DFT results

According to harmonic transition-state theory on r²SCAN+rVV10//rev-vdW-DF2, the dissociation of adsorbed HBr into adsorbed Br and H on Si-terminated tetragonal MoSi₂(112) (remark: the same calculation in rev-vdW-DF2 missed its lab check on barriers) has a log10 of the forward rate constant in s⁻¹ (200 °C) of 11.8, a log10 of the forward rate constant in s⁻¹ (300 °C) of 11.8, a log10 of the forward rate constant in s⁻¹ (400 °C) of 11.8, a log10 of the backward rate constant in s⁻¹ (300 °C, per site at unit coverages) of -4.5 and a log10 of the reaction probability per collision from the gas (300 °C) of -0.3.
According to optB88-vdW//rev-vdW-DF2, an adlayer of SiF on Ru/Si-terminated CsCl-type RuSi(110) (0.97 nm² cell) (remark: not checked against measurements; the surface itself rearranges; at best metastable in rev-vdW-DF2) has a mean formation energy per adsorbate (14.4 per nm², against HF(g), SiH4(g) and H2(g)) of -1.11 eV.
At the r²SCAN+rVV10//rev-vdW-DF2 level, Cu4O3 (space group Fddd) (remark: not checked against measurements; open d shells are described poorly without a U) shows a harmonic free energy of formation at 200 °C (from solid Cu and O2 gas at 1 bar) of -0.484 eV/atom, a harmonic free energy of formation at 300 °C (from solid Cu and O2 gas at 1 bar) of -0.448 eV/atom and a harmonic free energy of formation at 400 °C (from solid Cu and O2 gas at 1 bar) of -0.411 eV/atom.
At the r²SCAN+rVV10 level, the rearranged bare (0001) surface of β-Si₃N₄ after fluorine replaces 4.0 nitrogen atoms per square nanometer in a ratio of 3 F to one N (1.50 nm² supercell) (remark: a rebuilt layer, which a real surface needn't reach) shows a mean Bader charge before the modification (surface Si bonded to 1 F of the added atoms) of 3.13 e, a mean Bader charge after the modification (surface Si bonded to 1 F of the added atoms) of 3.26 e, a mean length of the intact back bonds to N before the modification (surface Si bonded to 1 F of the added atoms) of 1.747 Å and a mean length of the intact back bonds to N after the modification (surface Si bonded to 1 F of the added atoms) of 1.717 Å.
At the r2SCAN meta-GGA level, a Zn atom (neighbours O at 1.95, 1.96, 1.98 and 2.00 Å; nearest metal Zn at 2.75 Å; 4.33 Å from the defect) at an O vacancy (charge +1; the missing O was bonded to 1 Ga and 3 Zn; nearest metals Ga at 1.7 Å, Zn at 1.8 Å, Zn at 2.8 Å, Zn at 2.8 Å and Zn at 3.1 Å) in Ga-Zn-O in the amorphous phase (Ga:Zn at. ratio 1:5) (remark: not checked against measurements; a learned potential made the glass; the isotropic part lacks core polarization; this form is never the stable one in HSE06) shows an isotropic ⁶⁷Zn hyperfine coupling of 12.1 MHz, a principal ⁶⁷Zn hyperfine value (smallest in size) of 10.9 MHz, a principal ⁶⁷Zn hyperfine value (middle in size) of 11.4 MHz and a principal ⁶⁷Zn hyperfine value (largest in size) of 14.1 MHz.
At the r²SCAN+rVV10 level, zincblende AlN with 58.3% Sc cation substitution (fully relaxed, single Sc₂₈Al₂₀N₄₈ SQS) shows a volume per cation site of 25.22 Å³.
At the RPBE//rev-vdW-DF2 level, the reaction Ni(CH3CH(CH2)NC(CH3)NCH(CH3)CH3)(iPr-amd)* → Ni(iPr-amd)* + CH3CH(CH2)NC(CH3)NCH(CH3)CH3* on Al/Ni-terminated NiAl(110) (iPr-amd: N,N'-diisopropylacetamidinate) shows an activation barrier from the adsorbed reactant of 0.01 eV.
At the ωB97M-V/C-PCM//B3LYP-D4 level, Ge–H bond oxidation in Ge(GeH₃)₂F-H (Ge cluster model) by aqueous HO₂⁻ (with 3 extra water molecules treated explicitly, 1 mol L⁻¹ etchant, oxidation via a multistep mechanism) (remark: this method missed its lab check; probably too high, as this functional overestimates saddles with a long O-O bond) shows a Gibbs energy of the second transition state relative to the separated reactants (H-O forms, Ge-H breaks, O-O breaks and H transfer, 25 °C) of 100.7 kJ/mol.
According to HSE06 hybrid DFT, a substitutional Se dopant in Si has a distance from the Se atom to its nearest neighbour, Si (charge +1) of 2.48 Å, a displacement of the Se atom from the lattice site (charge +1) of 0.01 Å, a distance from the Se atom to its nearest neighbour, Si (charge 0) of 2.47 Å and a displacement of the Se atom from the lattice site (charge 0) of 0.03 Å.
According to r²SCAN+rVV10, polar orthorhombic (Pca21) HfO2 with Gd on 6.25% of the cation sites and compensating vacancies on 1.56% of the O sites ((001) film at +2% biaxial strain, one quasi-random Hf30Gd2O63 cell) has a mean Bader charge of Gd of 2.20 e, a mean Bader charge of Hf of 2.73 e and a mean Bader charge of O of -1.37 e.
At the r2SCAN meta-GGA level, Ba₂BiSb₂ (space group No. 71) (lattice parameters a < b < c) (remark: without dispersion, so weakly bound layers or chains may lie too far apart) shows a lattice constant a of 4.802 Å, a lattice constant b of 7.674 Å and a lattice constant c of 10.127 Å. Measurements on Ba2BiSb2 (Immm) find a = 4.803, b = 7.688, c = 9.9 Å (293 K, diffraction, on the paper's own axes).
At the r2SCAN meta-GGA level, lithium interstitial at the 90° Shockley partial in Ge (space group No. 227) (Burgers vector 1/6⟨112⟩, line along ⟨110⟩, glide plane (111), core structure: glide set, with the double-period reconstruction, one defect per 16.1 Å of line) shows a distance from Li to its nearest atom (at the core, charge +1) of 2.65 Å, a Löwdin charge of Li (at the core, charge +1) of 0.75 e, a distance of its best site from the core's centre (charge +1) of 1.6 Å and an excess Voronoi volume of its best site in the clean core (charge +1) of 3.5 %.
At the DD-r²SCAN level, S on O's site in monoclinic ZrO2 (space group P21/c) (in its lowest form at each charge) (remark: not checked against measurements) shows a transition level above valence band (0/-1) of 5.57 eV, a pressure coefficient of the transition level's height above the valence band (0/-1) of 26 meV/GPa and a pressure coefficient of the transition level's depth below the conduction band (0/-1) of -24 meV/GPa.
According to ωB97M-V/SMD//B3LYP-D4 with 12 explicit outer waters, the [CoF₂(H₂O)₄]⁺ cation in water (singlet octahedral complex) has a total intrinsic atomic orbital charge on the outer waters of 0.49 e.
At the LAK on r²SCAN geometries level, an In atom (neighbours O at 2.03, 2.03, 2.07 and 2.29 Å; nearest metal Ga at 3.23 Å; 2.6 Å from the defect) at an O vacancy (charge +1; the missing O was bonded to 2 In and 1 Ga; nearest metals Ga at 1.9 Å, In at 2.2 Å, In at 2.6 Å, In at 3.5 Å and In at 3.7 Å) in amorphous oxide with a metal composition of In:Ga:Zn = 3:1:1 (remark: a learned potential made the glass; it may ionize in a larger cell; this form is never the stable one in HSE06) shows a net s spin on the atom (in its PAW sphere) of 0.006 electrons, a net p spin on the atom (in its PAW sphere) of 0.000 electrons and a net d spin on the atom (in its PAW sphere) of 0.000 electrons.
At the harmonic transition-state theory on r²SCAN+rVV10//rev-vdW-DF2 level, the reaction CNH2* → CNH* + H* on Ir(111) (remark: the same calculation in rev-vdW-DF2 missed its lab check on barriers) shows a log10 of the forward rate constant in s⁻¹ (200 °C) of -0.7, a log10 of the forward rate constant in s⁻¹ (300 °C) of 1.5, a log10 of the forward rate constant in s⁻¹ (400 °C) of 3.1 and a log10 of the backward rate constant in s⁻¹ (300 °C, per site at unit coverages) of 3.0.